Computed values

[MACE-MPA-0 (machine-learned potential)] tetragonal scheelite BiVO4 in I4_1/a, -1% uniaxial deformation along [001]: cell volume per atom = 13.1 Å3/atom; vs experiment: unstrained BiVO4 (Pbcn): volume 13.51 Å³/atom (diffraction)
[LDA] kesterite Cu2ZnGeTe4: cell volume per atom = 26.2 Å3/atom
[HSE] NiCu2Sn4 in C2/m, +2% uniaxial strain along [001]: cell volume per atom = 19.2 Å3/atom
[HISS] CrB-type ScSi: cell volume per atom = 17.8 Å3/atom
[GGA-PBEsol] Ge8Si7C in R3m: cell volume per atom = 20.2 Å3/atom
[r²SCAN+D3(BJ)] rhombohedral Pt3SO5 in R3: cell volume per atom = 12.9 Å3/atom
[r²SCAN] tetragonal Nb2MoZn in P4/mmm: cell volume per atom = 16.4 Å3/atom
[r²SCAN] rhombohedral YAlO3 in R-3c: cell volume per atom = 10.1 Å3/atom; vs experiment: YAlO3 (P63/mmc): volume 12.34 Å³/atom (diffraction)
[MACE-MPA-0 (machine-learned potential)] monoclinic BaSrZnO2Br2 in Cm: cell volume per atom = 24.3 Å3/atom
[r²SCAN] InGa2PAs2 in Cm: cell volume per atom = 23.6 Å3/atom
[PET-MAD-S 1.6+D3(BJ) (machine-learned potential)] rhombohedral LaFClI in R3m, biaxially strained by +0.75% in the (0001) plane: cell volume per atom = 27.8 Å3/atom
[HSE] tetragonal BaO2 in I4/mmm, -1.5% uniaxial strain along [110]: cell volume per atom = 16.4 Å3/atom; vs experiment: unstrained BaO2 (I4/mmm): volume 16.33 Å³/atom (diffraction)